First-principles data

Crystal	Space group	System	measured	Method	Remark	Result
Na2MgSnCl6	R3	-	-	WC	-	calculated Eg (direct) 3.540 eV
B4N3P	Amm2, #38	-	-	HSE06	doubtful: it includes the strain energy of another functional's geometry	heat of formation -0.60 eV per atom
Ge4STe3	R3m	+1% biaxial strain in the (0001) plane	-	SevenNet-0 (machine-learned potential)	-	volume 27.8 Å³ per atom
CdMg2Cl6	C2/m, #12	-	-	r2SCAN+D3(BJ)	-	effective mass of electrons 0.54 m0
Pt12CuMnTa2	I4/mmm, #139	biaxially strained by -1% in the (001) plane	-	PBEsol	-	cell length a 5.490 Å; c lattice constant 15.67 Å; mass density 19.84 g cm⁻³; ⟨dNN⟩ 2.737 Å; shortest Cu–X distance (X in the first shell) 2.745 Å; maximum distance from Cu to its first-shell neighbors 2.760 Å
stannite Cu2ZnGeSe4	I-42m	+2% biaxial strain in the (100) plane, other dimensions held	-	PBEsol	-	strain energy Es 7.704 meV per atom; average in-plane normal stress (+ tensile, − compressive) 2.760 GPa
VIr7	P-6m2	-	-	PBEsol	-	heat of formation -0.22 eV per atom
ScYC3N6	Cm, #8	-	-	vdW-DF-C09	-	volume 11.6 Å³ per atom
Pd8Fe3	C2/m, #12	-	-	HSE06	-	net magnetization 1.14 μB/atom
GeS2	P42/nmc	+1% uniaxial strain along [001]	unstrained GeS2 (I-42d): volume = 22.88 Å³/atom (diffraction)	PET-MAD-S 1.6+D3(BJ) (machine-learned potential)	-	volume 22.6 Å³ per atom
LiIn5S4Se4	P-42m	+2% uniaxial strain along [110]	-	DD-RSH-CAM	-	calculated Eg (direct) 2.342 eV
MoCs4S4	P-43m, #215	-	-	PBEsol	-	volume 35.9 Å³ per atom
Ni5Pd4CoFe	Cm, #8	biaxially strained by +3% in the (001) plane, cell otherwise fixed	-	HSE06	-	calculated VBM–CBM gap 0.00 eV
RhLuH6	R-3m, #166	-	-	TPSS	-	heat of formation -0.30 eV per atom
MnCdSSe	Pmm2, #25	FM state	-	PBEsol	-	volume 24.6 Å³ per atom
IrGe	P2_1/c, #14	-	-	PET-OMat-S (machine-learned potential)	-	lowest ω_opt(Γ) (< 0 if imaginary) 76.89 1/cm
Al3PtRu2	P4/mmm, #123	external pressure of 10 GPa	-	SCAN	-	near-Fermi-level density of states (DOS, window half-width ≈ 0.2 eV) 0.423 states/eV per atom
CoNi4Al5	P3m1	at 2 GPa	-	PBEsol	-	net magnetization 0.11 μB/atom
CdKRbO2	I4mm, #107	biaxially strained by -1.5% in the (001) plane	-	PBEsol+D3(BJ)	-	effective mass of electrons 0.66 m0
GeH4	C2/c	-	-	LDA	-	median optical excitation energy 4.887 eV
Pb2AlLiO6	R3, #146	-	-	MACE-MPA-0 (machine-learned potential)	without LO-TO splitting	top zone-centre optical mode 601 1/cm
GaIrCr	P3m1, #156	-	-	HSE06	-	net magnetization 1.12 μB/atom
ordered SnS0.2Se0.6Te0.2	R3m, #160	external pressure of 2 GPa	-	PBEsol	-	calculated VBM–CBM gap 0.00 eV
WNbS2Se2	P-3m1, #164	-	-	r2SCAN+D3(BJ)	-	elastic stiffness coefficient c33 61.35 GPa; elastic stiffness coefficient c44 12.68 GPa; νH 0.247